Computed values

3C-SiC [F-43m] by PET-OMat-S (machine-learned potential) => energy relative to the P63mc (form 1) structure -2.24 meV/atom
2H-gallium antimonide, -2% biaxial strain in the (10-10) plane by PET-OMAD-S (machine-learned potential) (remark: without LO-TO splitting) => highest zone-center phonon 221 cm-1 [experiment: GaSb (F-43m): highest zone-centre phonon = 226 cm⁻¹ (by Raman scattering, on a bulk sample)]
Ge3Si3N8 [P31c], +2% biaxial strain in the (0001) plane by DFT (PBEsol) => electron effective mass 0.35 m_e
Ga2AlP3 [Cm] by PBE+D3 (remark: doubtful: it includes the strain energy of another functional's geometry) => energy relative to the Imm2 order -0.407 meV/atom
Sn3GeO4 [Cm] by rVV10 => longest distance from Ge to its first shell of neighbours 1.982 Å
fluorite-type tin dioxide [Fm-3m, cubic] by DFT (PBE) => volume 11.4 Å³/atom [experiment: SnO2 (P42/mnm): volume = 11.92 Å³/atom (diffraction)]
rhombohedral PbSi4CGe4 [R3m, rhombohedral], at 4 GPa by PBE+rVV10L => calculated band gap 0.00 eV
hexagonal FeMnIn2O6 [P-6m2, hexagonal] by DFT (PBEsol) => formation energy -1.56 eV/atom
monoclinic Ni4SiGe3 [Pm, monoclinic], +1.5% uniaxial strain along [100] by r2SCAN meta-GGA => density of states within about 0.2 eV of the Fermi level 0.262 states/eV per atom, energy relative to the unstrained cell 1.648 meV/atom, uniaxial stress, positive in tension 2.668 GPa
LaLuAl2O6 [I-42m] by DFT (PBEsol) (remark: without LO-TO splitting) => highest zone-center phonon 765 cm-1
trigonal Ga2InAs2Sb [P3m1, trigonal], +2.4% uniaxial strain along [1-100] by r2SCAN meta-GGA => energy relative to the unstrained cell 3.425 meV/atom, uniaxial stress, positive in tension 1.848 GPa
orthorhombic WHfC2 [Imma, orthorhombic] by PET-OMAD-S (machine-learned potential) => volume 11.1 Å³/atom
trigonal TiSeTe [P-3m1, trigonal] by PBE+D3(BJ) => density of states within about 0.2 eV of the Fermi level 0.474 states/eV per atom
tetragonal GaIn2As3 [I-4m2, tetragonal], -0.8% biaxial strain in the (001) plane by PET-OMat-S (machine-learned potential) => volume 27.4 Å³/atom
tetragonal AlIn5P6 [P-4m2, tetragonal] by PET-MAD-S 1.6 (machine-learned potential) => volume 24.8 Å³/atom
trigonal Al3Ga3As5Sb [P3m1, trigonal], +3% biaxial strain in the (10-10) plane by DFT (PBE) => lattice constant c 20.80 Å, density 4.219 g/cm³, mean distance to the nearest neighbour 2.527 Å, shortest distance from Ga to its first shell of neighbours 2.518 Å, longest distance from Ga to its first shell of neighbours 2.749 Å, strain normal to the (10-10) plane -1.695 %